Computed values

* ZrPtGa (Pnma): r²SCAN volume 17.6 Å³/atom
* Cs3CoFeO5 (Ama2, #40): r²SCAN+U volume 22.2 Å³/atom
* RhAsTe (Pmn2_1, #31): r²SCAN+rVV10 volume 20.4 Å³/atom
* Cs2MnF5 (P4/mmm, #123): r²SCAN+U volume 21.7 Å³/atom
* PbMg2I6 (P-31m, #162): HSE06+D3 volume 35.5 Å³/atom
* LiLuO2 (C2/c, #15): r²SCAN volume 11.9 Å³/atom
* Sr2NiO3 (Cmcm): r²SCAN volume 16.6 Å³/atom
* Cl2·H2O (P21): r²SCAN+D4 volume 16.7 Å³/atom
* KNa5Bi2 (R3m, #160): r²SCAN+rVV10 volume 29.1 Å³/atom
* C2H4OBr2 (P21212): r²SCAN+D4 volume 14.7 Å³/atom
* Fe4IrAl8 (I4/mmm, #139): r²SCAN volume 12.6 Å³/atom
* Ag5Bi3S7 (R3m): GGA-PBE volume 22.2 Å³/atom
* LiMo5As4 (I-4, #82): r²SCAN volume 16.0 Å³/atom
* KCoO2 (P-3m1, #164): r²SCAN+U volume 11.1 Å³/atom; vs experiment: KCoO2 (P4/nmm): volume 14.36 Å³/atom (diffraction)
* Tl2WO4 (Fd-3m, #227): r²SCAN volume 19.2 Å³/atom
* half-Heusler TaCoSn: GGA-PBE volume 17.7 Å³/atom
* Th4ZnAl3 (Pm, #6): r²SCAN volume 26.4 Å³/atom
* Ar2NaSbF6 (Fm-3m): r²SCAN volume 16.8 Å³/atom
* TiMo2AlC2 MAX phase: r²SCAN volume 12.1 Å³/atom
* KAgPtF6 (P312, #149): r²SCAN volume 17.6 Å³/atom
* Bi4NiCoO8 (P4/n): r²SCAN volume 14.9 Å³/atom
* Np2O2Te (I4/mmm): GGA-PBE volume 19.6 Å³/atom
* PdThS2 (Pnma, #62): r²SCAN volume 21.3 Å³/atom
* Ra2BaUO6 (P2_1/c, #14): r²SCAN volume 19.2 Å³/atom